Simulation summary

compound & symmetry & system & method & cell volume per atom [Å^3/atom] & lab value \\
\hline
Sr2FeMoS6 & Fm-3m, No. 225 & - & PBEsol & 20.2 & - \\
ordered Mg0.25Zn0.75Se0.5Te0.5 & P3m1, No. 156 & - & r²SCAN & 26.8 & - \\
In4NAs3 & P3m1, No. 156 & +3% strain applied along the [0001] axis & r2SCAN+rVV10 & 25.0 & - \\
Au2Pb5 & R-3m, No. 166 & - & EAM (force field) & 30.0 & - \\
C16H16N2S4 & P-1 & - & rVV10 & 10.6 & - \\
Pt5Co2Sn & I4/mmm, No. 139 & - & r²SCAN & 14.9 & - \\
Li2PtAl & F-43m, No. 216 & - & r²SCAN & 13.7 & volume 13.47 Å³/atom (diffraction) \\
Fe7Pd & I4/mmm, No. 139 & - & vdW-DF2 & 13.1 & - \\